Simulation summary

| Formula | Space group | System | Method | Remark | Result | experiment |
|---|---|---|---|---|---|---|
| orthorhombic CrAsSiO | Pmma | - | PBEsol+SOC | - | density of states within about 0.2 eV of the Fermi energy 0.438 states/eV per atom; highest spin magnetic moment among all atomic sites 2.336 Bohr magnetons; magnitude of the largest atomic orbital magnetic moment 0.012 Bohr magnetons | - |
| RuMo4Ni | P3m1 | at 2.5 GPa | vdW-DF-cx | - | density of states within about 0.2 eV of the Fermi energy 0.968 states/eV per atom | - |
| cubic MnPt₂Ga | Fm-3m | - | HSE06 | - | density of states within about 0.2 eV of the Fermi energy 0.351 states/eV per atom; near-EF spin polarization -15.37 %; highest spin magnetic moment among all atomic sites 4.246 Bohr magnetons | - |
| tetragonal YCd₂Ga₂ | I4/mmm | - | PBEsol | - | density of states within about 0.2 eV of the Fermi energy 0.233 states/eV per atom | - |
| C15 ZrFe₂ | - | biaxially strained by -1% in the (001) plane | AM05 | - | density of states within about 0.2 eV of the Fermi energy 0.897 states/eV per atom; near-EF spin polarization -14.95 %; highest spin magnetic moment among all atomic sites 1.671 Bohr magnetons | unstrained ZrFe2 (Fd-3m): ordered moment 2.11 μB (single crystal, for Fe, 4.2 K, polarized and unpolarized neutron diffraction) |
| hexagonal UCoGa | P-62m | - | GAM | doubtful | density of states within about 0.2 eV of the Fermi energy 1.511 states/eV per atom; near-EF spin polarization 54.63 %; highest spin magnetic moment among all atomic sites 2.418 Bohr magnetons | - |
| orthorhombic PdNiCuSn | Pmmm | - | LDA | - | density of states within about 0.2 eV of the Fermi energy 0.420 states/eV per atom; mean Fermi velocity ⟨vF⟩ 5.995 10⁵ m/s | - |
| orthorhombic TiTa₃B₄ | Pmm2 | -2.4% uniaxial deformation along [001] | r2SCAN | - | density of states within about 0.2 eV of the Fermi energy 0.237 states/eV per atom; strain energy 10.93 meV atom⁻¹; uniaxial stress (+ tensile, − compressive) -13.48 GPa | - |